Compound, Symmetry, System, Theory, Remark, Result, observed
Zr2LaKSe6, P4/mmm, at 1.5 GPa, PBEsol, -, volume per atom 26.9 Å3/atom, -
InAlN2, P3m1, +0.5% biaxial strain in the (0001) plane, r2SCAN+D3(BJ), without LO-TO splitting, highest-frequency Γ mode without LO–TO splitting 728 cm^-1, -
ZrSi5C6, P31m, -, GFN1-xTB (tight binding), doubtful, directionally averaged hole effective mass (harmonic mean) 3.330 m0, -
delta-MoN, P63mc, -, r2SCAN, -, volume per atom 10.0 Å3/atom, volume 10.01 Å³/atom (diffraction)
NiCuV6, Pm-3, -, LDA, -, average DOS within approximately ±0.2 eV of the Fermi level 1.401 states/eV per atom, -
Pd3Sn, P-6m2, "+2.4% biaxial strain in the (0001) plane, other dimensions held", revTPSS, -, computed E_gap 0.00 eV, -
zinc-blende HgTe, -, -, r2SCAN, -, volume per atom 35.5 Å3/atom, volume 34.01 Å³/atom (diffraction)
Ba2TeSeO6, Pm, -, PBE0@PBE, -, computed minimum direct band gap 5.190 eV, -
CoBe5O6, Cm, -, MACE-MPA-0 (machine-learned potential), not the ground state, bulk modulus B0 165 GPa, -
SnMo2TiSe8, C2/m, -2% uniaxial strain along [001], PBEsol, -, volume per atom 22.0 Å3/atom, -
AsNbSe4, Cmmm, -, PBE, -, ΔHf -0.25 eV/atom, -
Ta3Ir2Co6Al, Cm, at 3 GPa, PBEsol, -, length of lattice vector a 8.118 Å; lattice constant b 4.934 Å; lattice constant c 8.176 Å; theoretical density 14.13 g/cc; average distance from each atom to its closest neighbor 2.398 Å; shortest center-to-vertex distance in the Ta coordination polyhedron 2.471 Å, -
Si2GeN4, P21/m, -, GFN1-xTB (tight binding), -, directionally averaged hole effective mass (harmonic mean) 2.071 m0, -
hexagonal GaS, -, -0.75% biaxial strain in the (0001) plane, PBE+D3, -, strain-induced change in total energy 1.222 meV atom⁻¹; average in-plane stress (tensile positive) -1.007 GPa, -
Pt, Fm-3m, -, PBEsol, -, average DOS within approximately ±0.2 eV of the Fermi level 1.884 states/eV per atom; ⟨vF⟩ 4.086 10⁵ m/s, -
Ge3Si5, Cmm2, "+1.6% uniaxial strain along [010], other dimensions held", Tersoff (force field), -, lowest optical-branch frequency at the BZ center (negative for an imaginary mode) 172.7 cm^-1, -
quartz (SiO2), P3221, -0.5% biaxial strain in the (0001) plane, LAK, -, volume per atom 12.4 Å3/atom, unstrained SiO2 (P3121): volume 12.58 Å³/atom (diffraction)
ordered Ga0.5Al0.5P0.5Sb0.5, P3m1, +1.12% shear strain between [1-100] and [0001], PBEsol, -, strain-induced change in total energy 0.264 meV atom⁻¹; τ_shear 0.303 GPa, -
Ge2VBiS5, P3m1, at 1.5 GPa, HSEsol, "doubtful: the step to a band edge, which was taken from another method's bands, may not hold here", computed E_gap 0.61 eV, -
Ba2BiTaO6, R-3, -, PBEsol, -, computed minimum direct band gap 2.588 eV, "Ba2BiTaO6 (R-3): band gap 3.2 eV (film, 40 nm, optical absorption)"
TiLa2MgO6, P4/mmm, -, PBE, doubtful: it includes the strain energy of another functional's geometry, ΔHf -3.07 eV/atom, -
GaIn2P3, Imm2, +0.8% uniaxial strain along [010], PET-OMAD-S (machine-learned potential), -, strain-induced change in total energy 0.428 meV atom⁻¹; longitudinal stress in uniaxial tension (+) or compression (−) 0.726 GPa, -
HgCa2Sb, Fm-3m, -, LDA, -, average DOS within approximately ±0.2 eV of the Fermi level 0.699 states/eV per atom; ⟨vF⟩ 5.761 10⁵ m/s; modulus of rigidity (Hill average) 16.83 GPa; Young's modulus (Voigt–Reuss–Hill average) 45.55 GPa; elastic modulus C11 60.37 GPa; elastic modulus C12 47.30 GPa, -
Rh3Co2Sr6O15, R32, -, r2SCAN, -, net magnetic moment μ 0.12 μB per atom, -
NiKPS4, P42/mnm, "+3% biaxial strain in the (001) plane, other dimensions held", TPSS, doubtful, directionally averaged hole effective mass (harmonic mean) 4.732 m0, -
NiAsSe, Immm, on the lattice of NiAsTe, PBE, -, average DOS within approximately ±0.2 eV of the Fermi level 0.660 states/eV per atom, -
PbTiSr2O6, P4/mmm, -, PBEsol, without LO-TO splitting, highest-frequency Γ mode without LO–TO splitting 755 cm^-1, -
BiF3, Pm-3m, -, PBEsol, -, computed E_gap 2.96 eV, -
ordered WS1.5Se0.5, -, "two-dimensional (2D) nanosheet, +2% biaxial strain in its plane", PET-OMAD-S (machine-learned potential), -, strain-induced change in total energy 12.35 meV atom⁻¹; mean in-plane 2D stress (positive = tensile) 3.309 N/m, -
TiZrN2O, Cm, -, PBEsol, -, shortest center-to-vertex distance in the Zr coordination polyhedron 2.092 Å; longest Zr–X distance (X = first-shell neighbor) 2.477 Å, -
Sn5C, P3m1, -, PBE, -, volume per atom 30.1 Å3/atom, -
Pt2Si, Pnma, -, r2SCAN, doubtful: it includes the strain energy of another functional's geometry, ΔHf -0.64 eV/atom, Pt2Si (I4/mmm): formation enthalpy -213 kJ/mol (298 K)